Simulation summary

We ran r²SCAN on Ni3Au2CuSn6 intermetallic (space group No. 164) and found that its unit cell dimension a is 4.084 Å, its c-axis lattice parameter is 15.72 Å, its calculated density is 9.841 g/cm³, its ⟨d_NN⟩ is 2.598 Å and its min. internuclear distance is 2.504 Å. Experiment gives ZrSe3 (P21/m) a = 5.411, b = 3.749, c = 9.44 Å (on the paper's own axes). We ran r2SCAN+D3(BJ) on ZrSe3 (zirconium triselenide) (space group No. 11) and found that its unit cell dimension a is 5.431 Å, its b-axis length is 3.760 Å and its c-axis lattice parameter is 9.473 Å. We ran r²SCAN on Ga substituting for Co in WMoRu5Co (space group Amm2) (1 in 4) and found that its unit cell dimension a is 4.308 Å, its b-axis length is 5.441 Å, its c-axis lattice parameter is 9.362 Å, its average distance from the impurity site to the 12 nearest atoms is 2.720 Å and its per-atom volume change ΔV/V_0 is 0.876 %. We ran r²SCAN on yttrium cobalt zinc germanide (Y2Co3ZnGe4) (space group No. 115) and found that its unit cell dimension a is 4.058 Å and its c-axis lattice parameter is 9.877 Å. We ran r²SCAN on a Na-on-Pb substitution (site 4 of 4) in Pb7STe6 (space group No. 2) (on 1 of 14 sublattice sites) and found that its unit cell dimension a is 4.528 Å, its b-axis length is 7.918 Å, its c-axis lattice parameter is 13.65 Å, its average distance from the impurity site to the 6 nearest atoms is 3.227 Å and its per-atom volume change ΔV/V_0 is -0.554 %. When a Pd-on-Ni substitution (site 1 of 3) in Ni3Fe intermetallic (space group No. 129) (8.33% Pd doping) is calculated with r²SCAN, the unit cell dimension a is 2.490 Å, the c-axis lattice parameter is 14.41 Å, the average distance from the impurity site to the 12 nearest atoms is 2.536 Å and the per-atom volume change ΔV/V_0 is 3.017 %. We ran GGA-PBEsol on a (100) film of LaZnAs2 (about 8 Å thick (on the ordered crystal's own axes)) and found that its unit cell dimension a is 4.068 Å, its b-axis length is 10.22 Å, its ⟨d_NN⟩ is 2.620 Å and its thickness t measured between outermost atomic centres is 6.958 Å. When nickel oxide (Ni3O4) (space group No. 65) is calculated with r²SCAN (remark: not the ground state; doubtful), the unit cell dimension a is 5.839 Å, the b-axis length is 7.884 Å and the c-axis lattice parameter is 2.854 Å. We ran HSE on Al2SiTe (space group I-42d) and found that its unit cell dimension a is 5.951 Å, its c-axis lattice parameter is 11.91 Å, its calculated density is 3.303 g/cm³, its ⟨d_NN⟩ is 2.509 Å and its min. internuclear distance is 2.432 Å. We ran r²SCAN on Rh substituting for Zn in LiNbO3-type ZnTiO3 (space group R3c) (1 in 8) and found that its unit cell dimension a is 5.086 Å, its c-axis lattice parameter is 13.81 Å, its average distance from the impurity site to the 6 nearest atoms is 2.110 Å and its per-atom volume change ΔV/V_0 is 0.539 %. We ran GGA-PBEsol on ordered LaAu2Ga1.5Al0.5 (space group No. 21) and found that its unit cell dimension a is 6.245 Å, its b-axis length is 6.275 Å and its c-axis lattice parameter is 10.37 Å. We ran r²SCAN on a N-on-Te substitution in copper cadmium tin telluride (Cu2CdSnTe4) (space group No. 121) (on 1 of 16 sublattice sites) and found that its unit cell dimension a is 6.151 Å, its c-axis lattice parameter is 12.19 Å, its average distance from the impurity site to the 4 nearest atoms is 2.039 Å and its per-atom volume change ΔV/V_0 is -4.705 %.